Simulation summary

C10H18Br2N4S2Sn (space group P-1) / HSE06+D3(BJ) / calculated direct band gap: 4.567 eV
Pb2Cd2SnSe5 (space group C2/m) / DFT (r2SCAN) / calculated direct band gap: 0.797 eV
PdS6Br2 (space group P-1), -1% strain applied along the [001] axis / hybrid DFT (HSE06) / calculated direct band gap: 1.961 eV
InGe3O6H3 (space group R3m) / mBJ / calculated direct band gap: 3.157 eV
AgZn2GaO4 (space group I-42m), under 8 GPa pressure / hybrid DFT (HSE06) / calculated direct band gap: 1.998 eV
LaSc3As4Se4 (space group Pm) / M06 / calculated direct band gap: 1.658 eV
Cd2Al2Se3Te2 (space group P-3m1), -1.5% isotropic strain within the (0001) plane / r2SCAN0 / calculated direct band gap: 2.793 eV
Mg2Zn3S2Te3 (space group R3m) / hybrid DFT (HSE06) / calculated direct band gap: 1.627 eV
AgScTe2 (space group I-42d) / hybrid DFT (HSE06) / calculated direct band gap: 2.475 eV
Si2GeSn (space group Pmm2) / B3PW91 / calculated direct band gap: 1.395 eV
MgZn2InGaO6 (space group Pm), +1.5% biaxial strain in the (001) plane / PBE0@PBE / calculated direct band gap: 3.384 eV
SnCd3S4 (space group Pm) / DFT (PBEsol) / calculated direct band gap: 1.452 eV
Lu2Si2O7 (space group Fd-3m) / hybrid DFT (HSE06) / calculated direct band gap: 7.201 eV; vs lab value: Lu2Si2O7 (C2/m): optical gap 7.15 eV (10 K, exciton peak in synchrotron VUV luminescence excitation)
C28H26N4S4 (space group P-1), at 1.5 GPa / HSE06+D3(BJ) / calculated direct band gap: 1.230 eV
Sr2CaBi2 (space group Cmc21) / hybrid DFT (HSE06) / calculated direct band gap: 0.780 eV / direction-averaged hole mass mh (harmonic mean): 0.173 m0
InGa3S4 (space group R3m), under 8 GPa pressure / HSE06+D3(BJ) / calculated direct band gap: 2.553 eV
wurtzite-derived Mg2PN3, -0.75% strain applied along the [001] axis / hybrid DFT (HSE06) / calculated direct band gap: 5.839 eV / median of the optical transition energies: 11.05 eV / strain-induced change in total energy: 0.178 meV atom⁻¹ / uniaxial stress (tension positive): -1.234 GPa
NaLi2Rh3S6 (space group R-3), +1.6% strain along the [0001] axis, no transverse cell relaxation / WC / calculated direct band gap: 0.972 eV
N-niobium pentoxide (space group C2/m), -1% isotropic strain within the (001) plane / EV93 / calculated direct band gap: 2.517 eV; vs lab value: unstrained Nb2O5 (orthorhombic, Pbam): band gap 3.5 eV
Li4Sr4Bi3Sb (space group I4mm) / GW (G0W0@r2SCAN) / calculated direct band gap: 1.485 eV
ZnGa2SiO6 (space group P-6m2), under 4 GPa pressure / hybrid DFT (HSE06) / calculated direct band gap: 0.343 eV
Sr2ScAuO6 (space group Fm-3m), under 9 GPa pressure / PBEsol0 / calculated direct band gap: 4.203 eV
copper antimony disulfide (CuSbS2) (space group Pnma), under 3 GPa pressure / GW (G0W0@PBEsol) / calculated direct band gap: 1.446 eV / median of the optical transition energies: 3.692 eV; vs lab value: CuSbS2 (Pnma) at ambient pressure: smallest direct gap 1.6 eV (300 K, optical absorption)
LiAlSiGeO6 (space group P2) / PBEsol+D3(BJ) / calculated direct band gap: 4.603 eV